MgTi5As2O16 (space group Cmmm, #65) by DFT-r2SCAN -> net spin moment 0.00 μB per atom
2H-NbS2, wavelength: 633, thickness: 10 by DFT-PBEsol -> b* (yellowness/blueness) -13, chroma 13, solar absorptance of a flat surface 67 %, luminous transmittance in daylight (10 nm film) 63 %, hyperbolic window width ΔE 0.00 eV, ΔR between polarizations at 633 nm 3 points
KBBr4 (space group I41/a, #88) by r2SCAN+rVV10 -> cell volume per atom 29.6 A^3/atom
Heusler Rh2CuSn by isotropic Eliashberg theory in PBEsol -> superconducting transition temperature from isotropic Eliashberg theory 0.0 K
LiHgBi (space group F-43m, #216) by DFT-r2SCAN -> net spin moment 0.00 μB per atom
BaPdSi3 (space group I4mm, #107) by DFT-r2SCAN -> hyperbolic window width ΔE 0.00 eV, chroma 3, lightness index L* 73, CIELAB a* 1, b* (yellowness/blueness) -3, lowest plasma energy E_p over electric-field directions 3.62 eV
LaZrN2 (space group R-3m, #166) by r2SCAN+rVV10 -> cell volume per atom 14.5 A^3/atom
RuBe3 (space group P63/mmc, #194) by DFT-r2SCAN -> mass per unit volume 5.75 g/cm³, formation energy with respect to competing phases 71 meV atom⁻¹, cohesive energy per atom 4.75 eV atom⁻¹, DOS(E_F) 0.27 per eV per atom
LiCuS (space group Cmcm, #63) by DFT-r2SCAN -> optical permittivity ε_opt 7.37
KGaO2 (space group Pna21, #33) by DFT-r2SCAN -> mass per unit volume 3.82 g/cm³, formation energy with respect to competing phases 10 meV atom⁻¹, cohesive energy per atom 4.38 eV atom⁻¹; vs experimental value: KGaO2 (Pbca): density = 3.78 g/cm³
AsPO4 (space group Cc, #9) by DFT-r2SCAN -> cell volume per atom 13.1 A^3/atom; vs experimental value: AsPO4 (Pnma): volume = 12.71 Å³/atom (diffraction)
LiScO2 (space group I41/amd, #141) by DFT-r2SCAN -> net spin moment 0.00 μB per atom
BaRhN (space group P4/mmm, #123) by PBE+D3 -> cell volume per atom 21.0 A^3/atom
ThSbTe (space group I4/mmm) by DFT-r2SCAN -> formation enthalpy -1.19 eV atom⁻¹
half-Heusler MgCuSb (space group F-43m) by PBEsol with the coupling to phonons -> electronic heat capacity coefficient γ_el 1.14 mJ/(mol K²)
Cs2TlI3 (space group P-3m1, #164) by DFT-HSE06 -> calculated bandgap energy 3.84 eV
HfS3 (space group P21/m, #11) by r2SCAN+rVV10 -> formation enthalpy -1.39 eV atom⁻¹
Tl2HgGeTe4 (space group I-42m, #121) by r2SCAN+rVV10 -> formation enthalpy -0.24 eV atom⁻¹
double perovskite Sr2YNbO6 by DFT-r2SCAN -> optical permittivity ε_opt 4.23, lowest optical phonon frequency at Γ 92 cm-1, wavenumber of the highest vibrational mode at the Brillouin zone center with TO–LO splitting 780 cm-1, mean wavenumber of the polar vibrational modes 165 cm-1
KN3 (space group C2/m, #12) by DFT-r2SCAN -> mass per unit volume 2.02 g/cm³, formation energy with respect to competing phases 23 meV atom⁻¹, cohesive energy per atom 3.97 eV atom⁻¹; vs experimental value: KN3 (body-centred tetragonal, I4/mcm): density = 2.04 g/cm³
TaSeS (space group P63mc, #186) by DFT-r2SCAN -> hyperbolic window width ΔE 0.51 eV, chroma 11, lightness index L* 56, CIELAB a* 2, b* (yellowness/blueness) -11, lowest plasma energy E_p over electric-field directions 1.28 eV
Ti4Ru3Cu2 (space group I4/mmm) by DFT-PBE -> mass per unit volume 8.06 g/cm³, formation energy with respect to competing phases 4 meV atom⁻¹, cohesive energy per atom 5.92 eV atom⁻¹, DOS(E_F) 0.48 per eV per atom
TiPN3 (space group Cmcm) by DFT-r2SCAN -> cell volume per atom 9.2 A^3/atom
Sc4OsCl4 (space group C2/c, #15) by DFT-r2SCAN -> calculated E_g (direct) 0.89 eV